Calculations on rhombohedral ordered Ti0.5Hf0.5N [R-3m] with r2SCAN yield an average volume per atom of 10.6 Å^3/atom.

With optB88-vdW, we obtain for orthorhombic TiCuZnCd [Pmmm] an average volume per atom of 16.1 Å^3/atom.

With r2SCAN, we obtain for orthorhombic Cd3S2Se [Immm] an average volume per atom of 21.2 Å^3/atom.

With r2SCAN, we obtain for orthorhombic AgCu2PS4 [Pmn2_1] (-1.6% equibiaxial strain in (001)) an average volume per atom of 18.1 Å^3/atom.

With HSE06+D3(BJ), we obtain for 2H-TaS2 (+3% [1-100] uniaxial strain) an average volume per atom of 18.3 Å^3/atom. In experiments on unstrained TaS2 (P63/mmc), the volume is 19.18 Å³/atom (diffraction).

Calculations on monoclinic Cd2MgHg2ZnS6 [Cm] with SevenNet-0 (machine-learned potential) yield an average volume per atom of 24.9 Å^3/atom.

Calculations on orthorhombic AgNi2Au2Sn [Imm2] with rMS-RPBEl yield an average volume per atom of 16.3 Å^3/atom.

With r2SCAN, we obtain for RuPd2NiGe2 [P-4m2] an average volume per atom of 14.4 Å^3/atom.

Calculations on FrCs3Br4Cl4 [Amm2] with r2SCAN yield an average volume per atom of 42.5 Å^3/atom.

With GAM, we obtain for tetragonal AgPN2 [I-42d] an average volume per atom of 11.5 Å^3/atom.

With PBEsol, we obtain for Ba2ZrTiO6 [Fm-3m] an average volume per atom of 13.5 Å^3/atom.

With PBEsol, we obtain for chalcopyrite ZnSiN2 (-1.2% equibiaxial strain in (001)) an average volume per atom of 10.1 Å^3/atom.

With r2SCAN, we obtain for monoclinic Te3SeO8 [C2] an average volume per atom of 14.8 Å^3/atom. In the lab, Te3SeO8 (P-1) shows a volume of 14.64 Å³/atom (diffraction).

With MACE-MPA-0 (machine-learned potential), we obtain for tetragonal SrWO4 (+1.5% [110] uniaxial strain) an average volume per atom of 15.5 Å^3/atom.

Calculations on orthorhombic ScAg [Cmcm] with AM05 yield an average volume per atom of 19.9 Å^3/atom. In the lab, ScAg (Pm-3m) shows a volume of 19.86 Å³/atom (diffraction).

Calculations on tetragonal YNbO4 [I4_1/amd] with PET-MAD-S 1.6 (machine-learned potential) yield an average volume per atom of 14.5 Å^3/atom. Measurements on YNbO4 (C2/c) find a volume of 12.22 Å³/atom (diffraction).

Calculations on monoclinic Ag2MnInO4 [C2/m] with HSE06 yield an average volume per atom of 13.6 Å^3/atom.

Calculations on tetragonal ordered InP0.2Sb0.8 [I-4] with vdW-DF-cx yield an average volume per atom of 33.3 Å^3/atom.

Calculations on monoclinic Ge2BiSbTe5 [Cm] with LDA yield an average volume per atom of 29.7 Å^3/atom.

With MEAM (force field), we obtain for rhombohedral Pt2Cu3 [R-3m] an average volume per atom of 13.5 Å^3/atom.

With PET-OMat-S (machine-learned potential), we obtain for zircon-type LuPO4 [I4_1/amd] (-1.5% [001] uniaxial strain) an average volume per atom of 11.5 Å^3/atom. Experimentally, unstrained LuPO4 (I41/amd) has a volume of 11.40 Å³/atom (diffraction).

Calculations on monoclinic Zn2Sn2S3Se [Cm] with SevenNet-l3i5 (machine-learned potential) (remark: doubtful: it relaxed to a cell whose proportions differ from the given one's by over 8%) yield an average volume per atom of 27.6 Å^3/atom.

With BEEF-vdW, we obtain for rhombohedral B12SiC [R3m] an average volume per atom of 8.1 Å^3/atom.

Calculations on tetragonal MnAlSi [I4/mmm] with r2SCAN yield an average volume per atom of 13.4 Å^3/atom.

Calculations on rhombohedral MnPtBr6 [R-3] with r2SCAN (remark: not the ground state) yield an average volume per atom of 26.5 Å^3/atom.

With r2SCAN, we obtain for orthorhombic ordered AlP0.6As0.4 [Imm2] an average volume per atom of 21.4 Å^3/atom.

With SevenNet-0+D3(BJ) (machine-learned potential), we obtain for In2AlGaO6 [Cm] an average volume per atom of 12.5 Å^3/atom.

Calculations on Bi2O2S [P-3m1] (+1% biaxial strain in the (0001) plane) with SOGGA11 yield an average volume per atom of 18.5 Å^3/atom.

Calculations on monoclinic Ba2CaSnSe2S2 [P2/m] with PET-MAD-S 1.6 (machine-learned potential) yield an average volume per atom of 29.9 Å^3/atom.

Calculations on 8H-SiC (+1.5% [0001] uniaxial strain) with GFN1-xTB (tight binding) yield an average volume per atom of 11.4 Å^3/atom. In experiments on unstrained SiC (8-layer polytype, P63mc), the volume is 10.34 Å³/atom (diffraction).

With BEEF-vdW, we obtain for SrCaSb [I4/mmm] (at 4 GPa) an average volume per atom of 31.9 Å^3/atom.

With HSEsol, we obtain for monoclinic Hf4CO [P2/m] an average volume per atom of 15.5 Å^3/atom.